Relaxed structures from a DFT study of In on La's site in La2O3 (P-3m1)

They can include metastable forms and reference structures, such as a clean host or a free molecule. Learned potentials proposed many of the starting structures, and made any amorphous part.

A periodic cell (1 In, 23 La and 36 O atoms, charge +2), relaxed in DD-RSH-CAM with forces of up to 0.14 eV/Å left:
60
Lattice="7.8705 0 -6.1266 -3.9353 6.8161 -6.1266 3.9353 6.8161 6.1266" pbc="T T T"
O 1.886 5.836 -8.46
O 3.838 9.009 -8.498
O 5.865 5.679 -8.306
La 3.87 4.574 -7.689
La 5.849 7.891 -7.616
La 1.971 7.941 -7.417
O 5.543 3.574 -6.173
O 3.883 6.887 -6.163
O 0.09 6.84 -6.094
O 7.766 6.813 -6.09
O 1.985 10.122 -6.144
O 5.728 10.255 -6.088
O 2.05 3.512 -6.022
O 7.118 0.898 -5.338
La 3.813 2.425 -4.713
La 5.799 12.377 -4.678
La -1.973 5.635 -4.558
La 5.893 5.637 -4.608
La 7.813 9.051 -4.591
In 8.36 2.444 -4.464
La 1.925 5.67 -4.487
La 0.035 9.058 -4.524
La 3.909 9.082 -4.516
O 7.902 4.438 -4.056
O 7.819 11.346 -4.018
O -0.032 4.549 -3.877
O -1.935 7.928 -3.93
O 5.848 7.916 -3.92
O 3.85 11.36 -3.908
O 3.915 4.628 -3.845
O 1.964 7.933 -3.829
O 4.042 2.238 -2.287
O 7.798 9.077 -2.19
O -0.053 2.279 -2.141
O 5.965 5.649 -2.126
O 9.793 5.677 -2.14
O -0.036 9.083 -2.095
O 3.939 9.117 -2.071
O 1.91 12.568 -2.113
O 1.935 5.622 -2.014
La 1.996 1.229 -1.553
La 7.863 4.424 -1.563
La 3.995 4.544 -1.503
La 5.868 7.929 -1.527
La 9.767 8.012 -1.47
La -0.008 11.319 -1.539
La 3.893 11.432 -1.505
La -0.076 4.526 -1.438
La 1.958 7.936 -1.436
O 3.95 6.763 0.033
O 1.972 10.286 0.008
O 0.027 13.611 -0.021
O 1.872 3.188 0.121
O 7.968 6.957 0.214
La 1.986 5.723 1.555
La 5.873 5.762 1.561
La 3.875 9.122 1.558
O 3.928 4.532 2.194
O 1.926 7.959 2.152
O 5.853 8.024 2.171

A periodic cell (1 In, 23 La and 36 O atoms, charge +1, net moment 1 μB), relaxed in DD-RSH-CAM with forces of up to 0.19 eV/Å left:
60
Lattice="7.8705 0 -6.1266 -3.9353 6.8161 -6.1266 3.9353 6.8161 6.1266" pbc="T T T"
O 1.9 5.853 -8.402
O 3.859 9.044 -8.363
O 5.906 5.722 -8.35
La 3.909 4.579 -7.666
La 5.833 7.92 -7.625
La 2.002 7.966 -7.408
O 5.626 3.758 -6.235
O 2.09 3.496 -6.072
O 0.026 6.845 -6.076
O 7.819 6.788 -6.066
O 3.91 6.88 -6.136
O 1.97 10.177 -6.126
O 5.807 10.266 -6.127
O 6.428 1.218 -4.931
La 3.99 2.363 -4.68
La -1.951 5.644 -4.57
La 5.912 5.662 -4.614
La 7.866 9.066 -4.572
La 5.866 12.482 -4.633
La 1.958 5.635 -4.507
La -0.033 9.034 -4.547
La 3.936 9.104 -4.511
In 8.112 2.372 -4.447
O 7.878 4.419 -4.002
O -2.059 7.957 -3.962
O 7.836 11.361 -3.989
O -0.007 4.516 -3.913
O 3.937 4.566 -3.871
O 1.967 7.929 -3.887
O 5.886 7.96 -3.918
O 3.895 11.376 -3.905
O 4.072 2.236 -2.258
O -0.037 2.246 -2.16
O 5.934 5.667 -2.158
O 9.817 5.688 -2.155
O 7.877 9.067 -2.152
O 1.962 5.622 -2.053
O -0.04 9.031 -2.149
O 3.938 9.115 -2.086
O 1.92 12.543 -2.136
La 2.014 1.218 -1.557
La -0.015 11.27 -1.563
La 7.871 4.495 -1.513
La 4.013 4.553 -1.516
La 1.971 7.923 -1.472
La 5.915 7.939 -1.505
La 3.915 11.423 -1.514
La -0.074 4.514 -1.442
La 9.823 7.971 -1.422
O 0.097 13.459 -0.147
O 3.973 6.774 0.022
O 1.938 10.248 -0.01
O 1.767 3.178 0.101
O 7.819 6.798 0.063
La 5.893 5.735 1.538
La 3.923 9.077 1.547
La 1.952 5.684 1.554
O 1.964 7.937 2.143
O 3.91 4.501 2.165
O 5.94 8.026 2.158

A periodic cell (1 In, 23 La and 36 O atoms), relaxed in DD-RSH-CAM with forces of up to 0.11 eV/Å left:
60
Lattice="7.8705 0 -6.1266 -3.9353 6.8161 -6.1266 3.9353 6.8161 6.1266" pbc="T T T"
O 5.929 5.749 -8.359
O 1.935 5.747 -8.322
O 3.937 9.087 -8.111
La 3.953 4.54 -7.648
La 5.917 7.926 -7.573
La 1.942 7.954 -7.573
O 5.714 3.566 -6.278
O 1.976 3.421 -6.142
O 3.96 6.77 -6.105
O 7.851 6.769 -6.089
O -0.027 6.859 -6.088
O 5.93 10.265 -6.105
La 3.956 2.286 -4.626
La 5.897 5.635 -4.613
La -1.989 5.69 -4.628
La 1.953 5.673 -4.585
La -0.034 9.118 -4.611
La 3.938 9.087 -4.602
La 7.887 9.077 -4.588
La 5.947 12.509 -4.612
In 7.871 2.271 -4.132
O 6.097 1.253 -4.048
O 7.879 4.316 -4.047
O -0.023 4.536 -3.959
O 5.896 7.937 -3.977
O 1.961 7.968 -3.977
O -2.166 8.059 -4.048
O 3.954 11.358 -3.977
O 3.925 4.535 -3.939
O 7.886 11.353 -3.94
O 3.984 2.215 -2.23
O 0 2.272 -2.157
O 1.938 5.703 -2.191
O 5.98 5.676 -2.195
O 9.766 5.667 -2.23
O -0.04 9.024 -2.195
O 7.868 9.05 -2.193
O 3.937 9.089 -2.187
O 2.003 12.512 -2.19
La 1.96 1.163 -1.493
La -0.018 4.524 -1.493
La 3.927 4.531 -1.52
La 5.907 7.949 -1.547
La 9.866 7.944 -1.493
La 1.966 7.952 -1.547
La -0.006 11.375 -1.521
La 3.938 11.365 -1.547
La 7.887 4.567 -1.445
O 2.198 3.495 -0.153
O -0.04 13.391 -0.153
O 5.854 3.408 0.021
O 3.945 6.804 -0.015
O 7.922 6.82 0.039
O 1.954 10.225 -0.017
La 1.971 5.655 1.501
La 5.906 5.696 1.542
La 3.936 9.088 1.521
O 3.935 4.558 2.187
O 1.988 7.934 2.168
O 5.908 7.975 2.168

A periodic cell (1 In, 23 La and 36 O atoms, charge -1, net moment 1 μB), relaxed in DD-RSH-CAM with forces of up to 0.10 eV/Å left:
60
Lattice="7.8705 0 -6.1266 -3.9353 6.8161 -6.1266 3.9353 6.8161 6.1266" pbc="T T T"
O 1.936 5.717 -8.328
O 5.927 5.717 -8.33
O 3.936 9.088 -8.254
La 3.94 4.531 -7.656
La 1.968 7.955 -7.658
La 5.9 7.951 -7.656
O 5.602 3.587 -6.239
O -0.034 6.824 -6.109
O 3.92 6.807 -6.139
O 5.918 10.217 -6.137
La 3.963 2.285 -4.616
La 5.887 5.636 -4.623
La -1.993 5.696 -4.616
La 1.938 5.688 -4.6
La -0.03 9.123 -4.623
La 3.936 9.087 -4.64
La 7.877 9.057 -4.6
La 5.95 12.505 -4.623
In 7.872 2.272 -4.377
O 5.996 1.187 -3.997
O 7.868 4.439 -3.996
O -0.02 4.533 -3.951
O 5.892 7.934 -3.993
O -2.056 8.006 -3.996
O 1.959 7.969 -3.993
O 3.957 11.357 -3.993
O 3.902 4.551 -3.943
O 7.881 11.325 -3.943
O 3.954 2.233 -2.204
O -0.001 2.272 -2.162
O 1.921 5.708 -2.201
O 5.951 5.689 -2.2
O 9.795 5.685 -2.203
O -0.016 9.042 -2.201
O 7.87 9.034 -2.2
O 3.936 9.088 -2.22
O 2.017 12.522 -2.201
La 5.899 7.948 -1.555
La 1.968 7.957 -1.554
La 3.942 11.357 -1.554
La 1.958 1.149 -1.484
La -0.008 4.529 -1.485
La 3.923 4.546 -1.529
La 7.874 4.543 -1.53
La 9.854 7.953 -1.482
La 0.009 11.372 -1.531
O 2.271 3.579 -0.115
O 0 13.282 -0.113
O 5.904 3.424 -0.013
O 0.012 6.781 0.018
O 3.956 6.842 -0.032
O 7.895 6.842 0.018
O 1.979 10.192 -0.033
O 5.871 10.229 -0.033
La 1.967 5.649 1.512
La 5.927 5.699 1.527
La 3.935 9.089 1.52
O 3.96 4.569 2.183
O 1.987 7.939 2.177
O 5.904 7.973 2.175

A periodic cell (1 In, 23 La and 36 O atoms, charge -2), relaxed in DD-RSH-CAM with forces of up to 0.13 eV/Å left:
60
Lattice="7.8705 0 -6.1266 -3.9353 6.8161 -6.1266 3.9353 6.8161 6.1266" pbc="T T T"
O 1.924 5.679 -8.335
O 5.946 5.694 -8.289
La 1.932 7.918 -7.663
La 5.953 7.937 -7.661
La 3.928 4.523 -7.636
O 3.937 9.088 -7.575
O 5.509 3.539 -6.191
O 3.884 6.568 -6.059
O -0.056 6.829 -6.145
O 6.144 10.305 -6.058
In 7.87 2.272 -4.857
La 3.937 9.088 -4.771
La 3.983 2.254 -4.595
La 5.85 5.606 -4.629
La -1.975 5.73 -4.593
La 1.97 5.68 -4.63
La 7.866 9.088 -4.629
La -0.038 9.171 -4.629
La 5.996 12.488 -4.63
O 5.867 7.937 -4.073
O 1.974 7.989 -4.074
O 3.966 11.336 -4.073
O -0.013 4.539 -3.963
O 5.967 1.157 -3.9
O 3.888 4.505 -3.904
O 7.855 4.48 -3.898
O -2.013 7.995 -3.898
O 7.929 11.336 -3.903
O 3.935 9.088 -2.288
O 3.926 2.226 -2.164
O -0.002 2.271 -2.218
O 1.919 5.733 -2.236
O 5.924 5.719 -2.206
O 9.804 5.711 -2.164
O 7.852 9.02 -2.234
O 0.024 9.051 -2.207
O 2.037 12.514 -2.234
La 1.996 7.967 -1.588
La 5.877 7.97 -1.589
La 3.936 11.328 -1.588
La 1.952 1.116 -1.525
La 0.028 4.542 -1.525
La 3.921 4.559 -1.51
La 7.859 4.593 -1.534
La 9.825 7.975 -1.522
La 0.02 11.365 -1.512
O 2.279 3.683 -0.068
O 3.959 6.896 -0.069
O 2.025 10.164 -0.069
O 5.823 10.204 -0.07
O 0.083 13.221 -0.063
O 0.02 6.759 -0.018
O 7.908 6.86 -0.017
O 5.715 3.575 0.065
La 1.928 5.647 1.533
La 5.904 5.675 1.498
La 3.936 9.089 1.498
O 3.926 4.605 2.221
O 1.978 7.943 2.164
O 5.906 7.963 2.162

A periodic cell (1 In, 23 La and 36 O atoms, charge +1, net moment 1 μB), relaxed in DD-RSH-CAM with forces of up to 0.13 eV/Å left:
60
Lattice="7.8705 0 -6.1266 -3.9353 6.8161 -6.1266 3.9353 6.8161 6.1266" pbc="T T T"
O 1.905 5.835 -8.365
O 5.928 5.754 -8.37
O 3.816 9.033 -8.238
La 3.922 4.575 -7.659
La 5.843 7.919 -7.589
La 1.949 7.935 -7.334
O 5.668 3.739 -6.268
O 2.029 3.493 -6.111
O 3.955 6.824 -6.125
O 7.836 6.779 -6.073
O -0.014 6.863 -6.076
O 1.941 10.221 -6.098
O 5.816 10.266 -6.108
O 6.275 1.191 -4.841
La 3.989 2.329 -4.694
La 5.905 5.647 -4.624
La -1.949 5.667 -4.59
La -0.07 9.096 -4.573
La 7.885 9.06 -4.564
La 5.842 12.448 -4.599
La 1.963 5.631 -4.519
La 3.935 9.098 -4.515
In 7.893 2.277 -4.224
O 7.924 4.327 -4.085
O -2.161 8.033 -4.026
O 1.955 7.95 -3.956
O 7.845 11.367 -3.984
O -0.017 4.518 -3.927
O 3.927 4.535 -3.91
O 5.894 7.96 -3.937
O 3.899 11.36 -3.884
O 4.144 2.172 -2.33
O 5.972 5.666 -2.21
O 9.806 5.692 -2.151
O -0.001 2.266 -2.115
O 1.945 5.679 -2.129
O -0.065 9.026 -2.149
O 3.927 9.088 -2.106
O 7.882 9.059 -2.145
O 1.926 12.538 -2.102
La 2.066 1.238 -1.547
La -0.046 4.535 -1.467
La 3.966 4.502 -1.511
La 7.862 4.545 -1.467
La 1.951 7.932 -1.505
La 5.916 7.918 -1.519
La -0.021 11.273 -1.541
La 3.915 11.393 -1.494
La 9.844 7.981 -1.44
O 2.289 3.36 -0.169
O 0.124 13.469 -0.159
O 7.789 6.723 0.035
O 3.96 6.767 0.046
O 1.939 10.234 -0.001
La 1.998 5.678 1.538
La 3.934 9.075 1.55
La 5.882 5.721 1.563
O 3.924 4.526 2.231
O 1.983 7.936 2.177
O 5.941 8.022 2.165

A periodic cell (24 La and 36 O atoms), relaxed in HSE06 with forces of up to 0.15 eV/Å left:
60
Lattice="7.8705 0 -6.1266 -3.9353 6.8161 -6.1266 3.9353 6.8161 6.1266" pbc="T T T"
O 1.964 5.688 -8.282
O 5.9 5.679 -8.297
O 3.932 9.089 -8.298
La 3.933 4.549 -7.636
La 1.961 7.968 -7.64
La 5.89 7.952 -7.643
O 1.981 3.409 -6.13
O 5.91 3.405 -6.12
O -0.016 6.832 -6.125
O 3.938 6.849 -6.128
O 7.861 6.81 -6.112
O 5.897 10.229 -6.129
La 3.934 2.276 -4.611
La 7.867 2.277 -4.602
La -1.977 5.679 -4.612
La 1.964 5.679 -4.607
La 5.905 5.689 -4.613
La -0.007 9.083 -4.609
La 3.93 9.092 -4.607
La 7.871 9.095 -4.608
La 5.899 12.505 -4.6
O 5.899 1.14 -3.954
O -0.003 4.546 -3.959
O 3.935 4.548 -3.966
O 7.872 4.553 -3.961
O -1.973 7.95 -3.952
O 1.965 7.95 -3.953
O 5.9 7.961 -3.953
O 3.933 11.365 -3.95
O 7.861 11.364 -3.946
O 0 2.273 -2.178
O 3.928 2.288 -2.178
O 1.961 5.681 -2.167
O 5.907 5.686 -2.175
O 9.837 5.683 -2.182
O -0.006 9.084 -2.165
O 3.931 9.089 -2.158
O 7.875 9.096 -2.169
O 1.96 12.504 -2.166
La 1.971 1.144 -1.517
La -0.008 4.542 -1.516
La 3.938 4.558 -1.524
La 7.872 4.551 -1.51
La 1.962 7.951 -1.517
La 5.909 7.958 -1.517
La 9.837 7.951 -1.52
La -0.005 11.36 -1.517
La 3.928 11.366 -1.514
O 1.961 3.404 0.012
O 5.892 3.416 -0.005
O 3.942 6.804 0.007
O 7.886 6.805 -0.017
O 11.795 6.816 0.006
O 1.947 10.231 0.006
La 1.973 5.69 1.513
La 5.896 5.682 1.526
La 3.936 9.092 1.514
O 3.935 4.54 2.169
O 1.967 7.959 2.164
O 5.902 7.954 2.165

A periodic cell (1 In, 23 La and 36 O atoms, charge +3, atomic moments summing to 0.9 μB), relaxed in r2SCAN with forces of up to 0.63 eV/Å left:
60
Lattice="7.8705 0 -6.1266 -3.9353 6.8161 -6.1266 3.9353 6.8161 6.1266" pbc="T T T"
O 3.944 9.454 -8.364
O 5.912 5.648 -8.268
O 1.931 5.741 -8.217
La 5.866 7.886 -7.656
La 3.878 4.578 -7.64
La 1.885 8.004 -7.555
O 7.794 0.113 -6.194
O 2.036 3.413 -6.188
O -0.037 6.932 -6.17
O 3.995 6.996 -6.186
O 5.878 10.281 -6.182
O 6.237 3.265 -6.022
O 7.845 6.595 -6.003
In 7.844 1.996 -5.03
La 4.057 2.282 -4.617
La -1.988 5.668 -4.613
La 1.971 5.684 -4.6
La 5.926 5.781 -4.649
La -0.152 9.026 -4.58
La 3.911 9.111 -4.564
La 7.886 9.141 -4.641
La 5.937 12.612 -4.494
O 0.007 4.579 -4.055
O 4.022 4.615 -4.059
O 1.919 7.969 -3.962
O 5.9 8 -3.961
O 3.935 11.421 -3.985
O -2.23 7.955 -3.923
O 7.839 11.409 -3.94
O 6.114 1.231 -3.846
O 7.867 3.456 -3.291
O 0.022 2.257 -2.326
O 6.082 5.72 -2.256
O 9.716 5.66 -2.314
O 3.938 2.337 -2.183
O 2.029 5.647 -2.157
O 7.917 9.152 -2.199
O 1.892 12.502 -2.163
O -0.065 8.987 -2.143
O 3.917 9.093 -2.111
La 1.958 1.158 -1.577
La 4.094 4.615 -1.59
La 9.875 7.957 -1.626
La 0.022 4.475 -1.525
La 1.962 7.941 -1.534
La 5.963 8.046 -1.523
La -0.081 11.313 -1.526
La 3.878 11.388 -1.497
La 7.924 4.8 -1.073
O 5.953 3.452 -0.08
O 3.93 6.679 0.045
O 8.016 6.941 0.001
O 1.858 10.288 -0.032
O 1.617 3.263 0.15
La 2.026 5.699 1.425
La 3.982 9.1 1.444
La 5.819 5.683 1.586
O 1.981 7.947 2.033
O 5.979 7.96 2.101
O 3.89 4.466 2.164
